α-CsCl (space group Pm-3m)
functional: B3LYP
unit cell dimension a: 4.259 Å
measured: a = 4.11 Å (CsCl type, 298 K)

pyrite FeS2 (space group Pa-3)
functional: r2SCAN+D3
static dielectric constant: 18.6
measured: static permittivity = 26.31 (infrared reflectivity oscillator fit)

wolframite-type MgO4W, with r2SCAN cell and atomic positions
functional: an optimally tuned hybrid with spin-orbit coupling
calculated band gap: 5.55 eV
measured: band gap = 4.06 eV (wolframite, monoclinic)

half-Heusler CoHfSb
functional: r2SCAN+D3
formation energy per atom: -0.72 eV per atom

α-Sc
functional: B3LYP
C33: 129 GPa
C44: 36.8 GPa
C66: 31.3 GPa
measured: C33 = 107 GPa (hcp, 300 K), C44 = 27.5 GPa (single crystal, 300 K), C66 = 26.8 GPa (hcp, single crystal, 298 K)

tetragonal spinel Mn3O4
functional: DFT-PBE
Mn spin moment: 3.75 μ_B
measured: ordered moment = 4.2 μB (give or take 0.1, for Mn²⁺ on the tetrahedral site, the largest, at 10 K, by neutron diffraction, on a powder of the natural mineral)

CsSe3YZn (space group Cmcm), structure from r2SCAN with the rVV10 vdW correction
functional: PBEsol with its own U and V
calculated band gap: 2.20 eV
measured: band gap = 2.41 eV ((010) face, optical)

B2Co3Y (space group P6/mmm)
functional: rVV10
Co spin moment: 0.00 μ_B

Mn2Al3Si3O11(OH)3 (space group P21/m)
functional: DFT-PBEsol
remark: in its own antiferromagnetic order
magnetization M: 0.00 Bohr magnetons per atom

EuKPSe4 (space group P21/m)
functional: AM05
magnetization M: 0.99 Bohr magnetons per atom

CsCl-type TlBr (space group Pm-3m)
functional: DFT-PBEsol
atomic volume: 30.0 Å^3/atom
measured: volume = 31.52 Å³/atom (diffraction)

orthorhombic α-CCuNS, with r2SCAN cell and atomic positions
functional: DFT-HSE06
calculated band gap: 3.67 eV
measured: CCuNS (beta, hexagonal (rhombohedral), R3m): band gap = 3.6 eV (powder, UV-visible absorption)